Simulation summary

When In2O3 (Ia-3) is measured, the electron affinity is 4.45 eV. With PBE, we obtain for the (0001) surface plane of rh-indium(III) oxide (d_slab = 12.1 Å) an E_vac − E_CBM of 5.3 eV.

With HSE06@PBE, we obtain for a 2D sheet of Bi₄Sb₄Se₇STe₄ a VBM depth below vacuum of 5.8 eV.

With PBE0@PBE, we obtain for the (101) surface plane of bismuth oxyselenide (space group No. 139) (d_slab = 11.0 Å) an E_vac − E_CBM of 2.6 eV.

Calculations on a Ge dopant on an Al site (site 4 of 4) in Al₄Se₃S (space group No. 156) (site fraction 1/16) with r2SCAN+D3(BJ) (remark: doubtful) yield a net spin magnetic moment per cell of 0.109 μ_B and a max. atomic spin moment m_s of 0.005 μ_B.

With PBEsol, we obtain for Hf₂ZrTiO₈ (space group No. 21) an average high-frequency dielectric constant of 4.787 and a direction-averaged n(0) of 2.188.

With PBEsol, we obtain for SnPBr (space group Cm) a crystal density of 4.610 g/cm3, a mean nearest-neighbor separation of 2.617 Å, an a-axis lattice constant of 13.13 Å, a unit-cell edge length b of 7.482 Å, a c-axis length of 8.361 Å and a conventional unit-cell parameter β of 126.3 deg.

With PBEsol, we obtain for the (110) surface plane of Co₃Fe₂Ni (space group No. 25) (d_slab = 6.0 Å) a total magnetic moment per atom of 1.8 μ_B/atom.

With PBEsol, we obtain for the (010) surface plane of FeNiB₂ (space group No. 38) (d_slab = 5.7 Å) a surface formation energy of 3.3 J m-2.

Calculations on the (112̄0) surface plane of AIS (space group No. 166) (d_slab = 5.7 Å) with PBE yield a work function Φ of 4.6 eV.

Measurements on bulk Mg2Ge (Fm-3m) find a band gap of 0.57 eV (0 K, indirect). With PBEsol, we obtain for the (311) surface of antifluorite Mg2Ge (space group Fm-3m) (5.8 Å film) a calculated E_g of 0.0 eV.

With PBEsol, we obtain for Nb substituting for Ti (site 2 of 3) in TiSiC2 (space group P3m1) (1 in 12) a ΔE_sub of 0.8 eV.

With r²SCAN, we obtain for the (100) surface plane of BaCdSbF (space group No. 129) (d_slab = 6.8 Å) an E_vac − E_CBM of 2.6 eV.

Calculations on Ga₂SeS (space group No. 187) with PBE+D3(BJ) (remark: doubtful) yield a crystal density of 4.474 g/cm3 and a c-axis length of 15.73 Å.

Calculations on InGaP₂ (space group No. 6) with PBEsol yield an a-axis lattice constant of 6.928 Å, a unit-cell edge length b of 3.998 Å and a c-axis length of 9.821 Å.

Experimentally, the (110) surface of Pt (Fm-3m) has a work function of 5.53 eV (single crystal, (110) face, from a critical review of measurements). With r²SCAN, we obtain for the (110) surface of Pt (space group Fm-3m) (4.2 Å film) a work function Φ of 5.3 eV.

Calculations on the (100) surface plane of LiIr₃ (space group No. 44) (d_slab = 6.7 Å) with PET-OMat-S (machine-learned potential) yield a surface formation energy of 2.5 J m-2.

With PET-OMat-S (machine-learned potential), we obtain for Cd₃ZnSe₂Te₂ (space group No. 8) (remark: without LO-TO splitting) a highest phonon wavenumber at q = 0 (without LO–TO splitting) of 189 cm-1.

With optB88-vdW, we obtain for Ni8Al4BiSb3 (space group Cm) a formation enthalpy of -0.2 eV per atom.

With PET-OMat-S (machine-learned potential), we obtain for a Cl dopant on a Se site in PdTeSe (space group No. 156) (site fraction 1/9) a ΔE_sub of -0.4 eV.

Calculations on a 2D sheet of TlGaSeTe (space group No. 160) (1 ML) with PBEsol+D3 (remark: doubtful) yield an E_vac − E_CBM of 3.8 eV.

Calculations on Hf₂Zr₂C₃ (space group No. 160) with PBEsol yield an a-axis lattice constant of 3.288 Å and a c-axis length of 31.96 Å.

With PBE, we obtain for ScGa₂Al₃N₆ (space group No. 12) an a-axis lattice constant of 5.152 Å, a unit-cell edge length b of 8.943 Å, a c-axis length of 5.184 Å, a crystal density of 5.141 g/cm3, a mean nearest-neighbor separation of 2.052 Å and a conventional unit-cell parameter β of 109.1 deg.

With PBE, we obtain for Al₅P₄As (space group No. 160) a lowest q = 0 optical phonon frequency ν_opt (minus sign if imaginary) of 62.91 cm-1.

With PBEsol, we obtain for a Ca dopant on a Sc site in ScAlSb₂ (space group No. 160) (site fraction 1/7) (remark: doubtful) a net spin magnetic moment per cell of 0.490 μ_B and a max. atomic spin moment m_s of 0.069 μ_B.